Within GFN1-xTB (tight binding), HfTi$_5$C$_2$N$_2$ (C2, No. 5) is found to have a bulk modulus of 193 GPa.
Within HSE06, cubic gallium arsenide is found to have a calculated band gap of 1.14 eV. As measured, it has a band gap of 1.42 eV (zincblende, 298 K).
TaMoS4 (Pm) was studied in vdW-DF-cx, where its density of states within about 0.2 eV of the Fermi level equals 0.453 states/eV per atom.
HfTi2VO8 (Cmm2) was studied in PBE, where its largest spin moment on one atom equals 0.932 μB.
Within PET-OMat-S (machine-learned potential), half-Heusler CePtBi is found to have a volume of 27.0 Å³ per atom.
MgAg$_6$ (I4/mmm, No. 139) was studied in PBEsol, where its volume equals 16.9 Å³ per atom.
half-Heusler TaFeSb was studied in GW (G0W0 from PBE), where its calculated band gap equals 0.66 eV. Experimentally, TaFeSb (F-43m) has a band gap of 0.53 eV (room-temperature FTIR reflectance).
Within PBE, face-centered cubic silver (+3% uniaxial strain along [110], other dimensions held) is found to have a density of states within about 0.2 eV of the Fermi level of 0.269 states/eV per atom and a mean Fermi velocity of 14.05 10⁵ m/s.
Ag$_2$CuSn (Pmn2$_1$, No. 31) was studied in PET-MAD-S 1.6 (machine-learned potential), where its volume equals 17.3 Å³ per atom.
GeSiO$_4$ (Cmmm, No. 65) (+2% uniaxial strain along [001], other dimensions held) was studied in PBEsol, where its energy relative to the unstrained cell equals 6.208 meV/atom and its uniaxial stress, positive in tension equals 11.61 GPa.
Within PBE+D3, KCuAgI3 (Pmm2) is found to have a volume of 34.3 Å³ per atom.
Within AM05, Pb2SbTaO6 (Amm2) is found to have a mean electron mass of 0.52 electron masses.
Within LDA, RuCuAl$_4$ (Cmmm, No. 65) is found to have a calculated band gap of 0.00 eV.
YRh$_2$Si$_2$ (I4/mmm, No. 139) (at 6 GPa) was studied in PBEsol, where its density of states within about 0.2 eV of the Fermi level equals 0.402 states/eV per atom.
Within MACE-MPA-0 (machine-learned potential), Mg$_2$SnGeO$_6$ (R3, No. 146) (+2% biaxial strain in the (11-20) plane) is found to have a volume of 11.0 Å³ per atom.
Mg$_2$MnMoO$_6$ (P2$_1$/c, No. 14) was studied in PBE+U, where its volume equals 10.9 Å³ per atom.